First-principles data

* Sc2V2O7 in C2/m, (010) surface, 4.4 Å film: DFT (r2SCAN) surface energy γ 1.53 J m-2
* HfCo6Zn5, (010)-oriented slab, film thickness ~12 Å, {110}-oriented with respect to the parent cubic axes, In in place of the outermost Zn: WC D(E) averaged from about 0.2 eV below to about 0.2 eV above E_F 1.197 states/eV per atom
* Pt5Sn2 in P4/mmm, No. 123, nickel at the platinum position (NiPt) (12-fold site), 1 out of 20: DFT (r2SCAN) ΔE_sub 0.15 eV
* Cs2P3 in Fmmm, No. 69: PET-OMat-S (machine-learned potential) cell volume per atom 37.6 Å^3/atom [lab value: volume = 35.29 Å³/atom (diffraction)]
* Tl3AsSeS2 in Cm, No. 8: DFT-PBEsol (remark: doubtful: the cell and its end members may not have kept one structure) mixing energy relative to Tl3AsSe3 and Tl3AsS3 in the R3m structure -0.314 meV atom⁻¹
* Ag5Cu3 in R-3m, Pd substituting for Ag (site 2 of 3), 1 in 20: DFT-PBEsol D(E) averaged from about 0.4 eV below to about 0.4 eV above E_F 0.277 states/eV per atom
* ZrIn2Ga in P4/mmm, No. 123, neutral indium-site vacancy (VIn), 32-site supercell, all Δμ = 0 relative to the elemental phases: DFT (LDA) (remark: doubtful: it includes the strain energy of another functional's geometry) energy of formation 1.02 eV
* Hf5ZrO6 in P-6, No. 174: SCAN (remark: doubtful: it includes the strain energy of another functional's geometry) mixing energy relative to ZrO and HfO in the P-62m structure -2.382 meV atom⁻¹
* BSe in Fmm2, No. 42, two-dimensional crystal, 2-layer: v2-sregTM (remark: doubtful) m_e* 0.31 m_e
* Co2AgSn4 in R-3m, (10-11) surface, 7.1 Å film: DFT-PBEsol surface energy γ 1.00 J m-2
* KBaSb in P31m, neutral Ba interstitial, 27-atom cell: SCAN (remark: doubtful: the moment doesn't fit the electron count, so bands are partly filled on this k-mesh) net spin magnetization integrated over the cell 1.766 μ_B, largest atomic spin magnetic moment 0.099 μ_B
* Ti2NbCN2 in I4mm, (110) surface, 10.7 Å film: WC calculated band gap 0.00 eV